Calculated properties

Formula; Space group; System; observed; Functional; Remark; Result
Cu4Sn; I4/m; -; -; DFT (r2SCAN); -; V/N 13.5 A^3/atom
Ag2 Hg1 S1 Sn1 Te3; Cm; neutral Te monovacancy; -; r²SCAN+rVV10; -; change in net magnetic moment per vacancy 0.00 μ_B
Ba18 Mg1 O54 Sr35; P1; -; -; DFT (r2SCAN); -; magnetic moment per atom 0.00 μB/atom
Re1 Rh2 Ti3; P-3m1; -; -; DFT (r2SCAN); the magnetic order is undecided; "highest magnetic moment on any atom 0.12 μ_B; saturation magnetic polarisation J_s 0.04 T; magnitude of the spin polarization at the Fermi level 13 %; lowest energy among non-FM spin configurations, referenced to FM 1 meV per magnetic atom"
ordered W0.5Mo0.5; Cmmm; -; -; DFT (r2SCAN); -; "elongation of the equilibrium morphology 1.01; equilibrium morphology flatness 1.002; average surface energy γ_avg of the Wulff particle 3.38 J/m²; energy of formation of a 5 nm nanocrystal 0.413 eV per atom; sphericity of the equilibrium crystal shape 0.96"
Mg3 O6 Te1; R-3; -; -; the study of doping limits (r²SCAN, against HSE06's band edges); -; "E_C − E_F at the n-type doping limit 0.55 eV; p-type doping limit above the VBM 1.10 eV"
(0001)-oriented K1 Sb1 Sn1 surface; P6_3mc; -; -; r²SCAN+rVV10; may be polar; surface formation energy 0.68 J/m²
Gd2GeBr2; P-3m1; -; -; r²SCAN+rVV10; -; "ρ 6.16 g/cm³; energy above the convex hull of competing phases -66 meV/atom; cohesive energy (E_coh) 4.76 eV per atom"
Nb1 Te5; P2_1/m; -; -; r²SCAN+D4; -; V/N 32.7 A^3/atom
O12 Sc6 Te1; R-3; -; -; DFT (r2SCAN); -; bulk modulus K 178 GPa
zircon-type LuVO4; -; -; band gap 3.76 eV (optical absorption); DFT (r2SCAN); -; theoretical E_gap 3.32 eV
Cd8 Mg3 Sr1 Te12; P1; -; -; HSEsol; -; "theoretical electronic band gap E_g with SOC included 1.71 eV; ρ 5.14 g/cm³; energy above the convex hull of competing phases 47 meV/atom"
Au4 Ba7 P1; Cm; -; -; DFT (r2SCAN); -; enthalpy of formation -0.76 eV per atom
alpha-quartz SiO2; P3221; Sb on Si's site; -; r²SCAN, against HSE06's band edges; -; "depth of the donor charge transition level from the CBM 4.32 eV; E_A − E_V 4.24 eV; depth of the defect's deepest level from the nearer band edge 3.54 eV"
Ba1 Ni1 Si2; Cmcm; -; -; DFT (r2SCAN); -; "ρ 5.22 g/cm³; energy above the convex hull of competing phases -25 meV/atom; cohesive energy (E_coh) 4.57 eV per atom; DOS at the Fermi level 0.35 per eV per atom"
UN; Fm-3m; neutral N vacancy; -; DFT (PBEsol); -; change in net magnetic moment per vacancy 1.82 μ_B